DFT results

Formula, Space group, Case, measured, Functional, Remark, Result
Bi3SbSe3Te3, Cm, -, -, r2SCAN+D3(BJ), -, ΔEf -0.31 eV/atom
delafossite CuInO2 (11-20) surface, -, 8.3 Å slab, -, DFT-PBEsol, -, ionization potential 4.59 eV
zinc blende GaP (110) surface, "F-43m, no. 216", 3.9 Å slab, -, DFT-PBE, -, mean NN distance 2.305 Å; slab thickness between the outermost nuclei 2.343 Å; minimum nearest-neighbour distance 2.305 Å
ScN, "I4/mmm, no. 139", "O at the N position (ON), -1% (001) epitaxial strain, dopant fraction 1/16", -, DFT-PBEsol, -, length of lattice vector a 3.126 Å; unit-cell parameter c 4.491 Å; ⟨d⟩ from the doped site to its 6 NNs 2.255 Å; ΔV/V (per-atom volumes) -0.174 %
MnP-type PdSi, Pnma, -, "a = 5.617, b = 3.391, c = 6.153 Å (diffraction, on the paper's own axes)", DFT-PBE, -, length of lattice vector a 5.616 Å; b-axis lattice constant 3.461 Å; unit-cell parameter c 6.194 Å
Al2In2AsSb3, Cmm2, -, -, PET-OMAD-S+D3(BJ) (machine-learned potential), -, ΔEf -0.05 eV/atom
Pt3Ga7, "Im-3m, no. 229", "neutral Pt-site vacancy (VPt), in the platinum-rich limit, using a cell of 40 atoms", -, DFT-PBEsol, -, E_f 2.43 eV
SnS, Pnma, "(010) surface, 4.0 Å film", "SnS (Pnma): electron affinity 3.65 eV (single crystal, 300 K, XPS and IPES)", PBE0@PBE, -, E_vac − E_CBM 3.41 eV
SnSi4Ge5, "Cm, no. 8", "neutral Ge-site vacancy (VGe) (site 2 of 5), supercell size: 30 atoms", -, DFT-PBEsol, -, average displacement of first-nearest-neighbor atoms away from the defect site -0.613 Å; maximum atomic displacement in the host lattice 2.059 Å
BiTaTe4, Pmn21, "(100) surface, 7.7 Å film", -, DFT-PBEsol, -, mean NN distance 2.707 Å; slab thickness between the outermost nuclei 7.731 Å; minimum nearest-neighbour distance 2.587 Å
MgScAlO4, "R3m, no. 160", "neutral O-site vacancy (VO) (next to 1 Mg and 3 Sc), 28-atom supercell, referenced to the pure elements", -, DFT-PBEsol, -, E_f 6.59 eV
Fe6GaBi, P-6m2, "Cu substituting for Fe (site 1 of 2), 1 in 18", -, DFT-PBE, -, density of electronic states g(E) within roughly 0.4 eV on either side of the Fermi level 0.784 states/eV per atom; spin polarisation near the Fermi level -19.95 %; net μ_spin per cell 37.71 μ_B; highest spin moment of any atom 2.228 μ_B
HfZrO4 (100) surface, "P2_1, no. 4", 5.0 Å slab, -, HSE06@PBE, -, E_vac − E_CBM 3.26 eV
NbS2, -, "neutral Nb-site vacancy (VNb) in a sheet, in the sulfur-rich limit, using a cell of 36 atoms", -, SevenNet-l3i5 (machine-learned potential), -, E_f 2.04 eV
NaZn13, "Fm-3c, no. 226", "neutral Zn-site vacancy (VZn) (10-fold site), in the zinc-rich limit, using a cell of 28 atoms", -, MACE-MPA-0 (machine-learned potential), -, E_f 0.56 eV
Al3GaNAs3, "Cm, no. 8", -, -, DFT-PBE, -, mean atomic volume 19.5 A^3/atom
MgO, Fm-3m, "(110) surface, 10.5 Å film", "bulk MgO (rock-salt, Fm-3m): band gap 7.8 eV (approximate)", HSE03, -, computed lowest direct bandgap 3.159 eV
KAgLi2Ta2Nb2O12, R3, -, -, HSE06@PBE, -, computed VBM–CBM gap 4.40 eV
TiMoN2O2 (001) surface, "C2/m, no. 12", 12.6 Å slab, -, DFT (r2SCAN), -, ionization potential 6.61 eV
Bi2O2Se (101) surface, "I4/mmm, no. 139", 11.2 Å slab, -, HSE06@PBE, -, computed lowest direct bandgap 2.216 eV
TaWS2Se2, P-6m2, "Sb substituting for Se, 1 in 8", -, PET-OMAD-S (machine-learned potential), doubtful: it includes the strain energy of another functional's geometry, substitutional energy 1.69 eV
HfSnS4, "Imma, no. 74", -, -, PET-OMAD-S (machine-learned potential), -, bulk modulus 43 GPa
Hf2Sn2Se5S3, -, atomically thin sheet, -, DFT-PBE, -, ΔEf -0.85 eV/atom
SnSi3, Cm, -, -, SevenNet-l3i5 (machine-learned potential), -, mean atomic volume 24.0 A^3/atom